With PBEsol, we obtain for VTaNbIr [F-43m] a Hill-averaged Poisson ratio of 0.302, an aggregate compressional wave velocity VP of 5.330 km s⁻¹, a polycrystalline shear wave velocity of 2.837 km s⁻¹ and a Debye characteristic temperature from elastic data of 380.3 K.

With GLLB-SC, we obtain for InAl2Sb3 [I-4m2] a calculated Eg of 1.51 eV.

Calculations on Ru2PtAl3 [Cmmm] with PBEsol (remark: without LO-TO splitting) yield a top zone-centre optical mode of 353 cm-1.

With HSE12, we obtain for Cs2TeF4Br2 [I4/mmm] a calculated Eg of 3.68 eV.

With HSE06+D3, we obtain for BiAlSe3 [R3m] a cell parameter a of 3.858 Å, a c-axis lattice parameter of 28.96 Å, a theoretical density of 6.312 g/cc and an average nearest-neighbor distance of 2.662 Å.

With HSE06, we obtain for BaSnP2O8 [C2/m] a cell volume per atom of 14.4 A^3/atom. Experimentally, it has a volume of 14.13 Å³/atom (293 K, diffraction).

Calculations on Ba5Au2O8 [I4/mmm] with HSE06+BSE yield an Eb (lowest direct exciton) of 1.031 eV.

Calculations on nickel carbide [R-3c] ((10-10) plane strained biaxially by +2%) with r²SCAN yield a lowest zone-center optical phonon frequency (negative if imaginary) of 127.4 cm-1.

With PET-OMAD-S (machine-learned potential), we obtain for TaNb2W2Ru [Cmmm] a ΔEf of -0.04 eV/atom.

Calculations on CdGe2SeTe2 [P3m1] with LDA yield a ΔEf of -0.17 eV/atom.

With MACE-MPA-0 (machine-learned potential), we obtain for Ni4CuAgAl6 [C2/m] (remark: without LO-TO splitting) a top zone-centre optical mode of 372 cm-1.

Calculations on LaNi2Si2 [I4/mmm] (in the ScNi2Si2 lattice) with PBEsol (remark: doubtful: the average over energy may be far from the value at the Fermi level itself, and can even change the other way) yield a density of electronic states g(E) within roughly 0.2 eV on either side of the Fermi level of 0.847 states/eV per atom.

With r²SCAN, we obtain for NaLiSrBr4 [Cm] a ΔEf of -2.11 eV/atom.

With HSEsol, we obtain for MgMn3SeSTe2 [Pm] (remark: not the ground state) a calculated Eg of 1.51 eV.

With r²SCAN, we obtain for YCoF6 [R-3] (remark: doubtful: two programs disagree under PBEsol) a cell volume per atom of 14.8 A^3/atom.

With r²SCAN, we obtain for ScHfRuPt [F-43m] (in the ScHfRuCo lattice) a density of electronic states g(E) within roughly 0.2 eV on either side of the Fermi level of 0.651 states/eV per atom, an average vF of 4.949 10⁵ m/s, a polarization-averaged intraband plasma energy of 5.611 eV and an orientation-averaged ρλ product of 9.482 10⁻¹⁶ Ω m².